GGA-PBEsol predicts that ZrO2 (P42/nmc) (at 7.5 GPa) has a mean electron mass of 0.72 electron masses.
GLLB-SC gives MgNaBO₃ (C2/c) (-0.5% uniaxial strain along [100]) (remark: doubtful) a hole mass (harmonic mean over directions) of 1.849 m_e.
GGA-PBE gives ordered Ba₀.₅Sr₀.₅Hf₀.₅Ti₀.₅O₃ (Pmmm) (+1% biaxial strain in the (001) plane) an energy relative to the unstrained cell of 2.588 meV/atom and a mean in-plane stress, positive in tension of 3.173 GPa.
HSE06@PBE gives AlGa₂As₂Sb (Imm2) (-2.25% uniaxial strain along [100], other dimensions held) a computed smallest direct gap of 1.086 eV.
GGA-PBE gives WSnO₅ (Pm) a lattice constant a of 3.823 Å, a lattice constant b of 3.793 Å, a lattice constant c of 6.825 Å, a density of 6.488 g/cm³, a mean distance to the nearest neighbour of 1.900 Å and a β of the conventional cell of 98.46 °.
r²SCAN predicts that SnCa₂PBr₃ (P4/mmm) (+1.5% uniaxial strain along [100]) has a volume of 29.9 Å³ per atom.
GGA-PBEsol gives Sn₂GeSe₃ (P3̄m1) an energy of formation of -0.41 eV per atom.
r²SCAN predicts that MgZn5O6 (P3m1) (-1% uniaxial strain along [1-100]) has a volume of 11.8 Å³ per atom.
PET-OMat-S (machine-learned potential) predicts that AuInSb₂ (P3m1) (on the lattice of InGaSb2) (remark: without LO-TO splitting) has a top optical phonon of 146 cm⁻¹.
GGA-PBEsol gives an atomically thin sheet of PtPdSe₂S₂ (remark: without LO-TO splitting) a top optical phonon of 423 cm⁻¹.
RPBE gives InGaPBi (P3m1) an energy of formation of 0.02 eV per atom.
HSE03 predicts that TiOSe (F4̄3m) (on the lattice of ZrOSe) has a computed smallest direct gap of 1.042 eV.
MACE-MPA-0 (machine-learned potential) predicts that SnSiGe2 (P-4m2) has a volume of 25.0 Å³ per atom.
SCAN predicts that L10 FePt (P4/mmm) has a net moment of 1.74 μB per atom. When it is measured, the net moment is 1.7 μB/atom.
PET-MAD-S 1.6+D3(BJ) (machine-learned potential) gives zinc-blende AlP (F4̄3m) (+0.75% uniaxial strain along [001]) an energy relative to the unstrained cell of 0.350 meV/atom and a uniaxial stress, positive in tension of 0.698 GPa.
vdW-DF-C09 gives L12 Pt₃Fe (remark: not the ground state) a net moment of 1.05 μB per atom. Experiment gives Pt3Fe (disordered, Fm-3m) a saturation moment per atom of 1 μB (disordered by plastic deformation, 24.9 at.% Fe).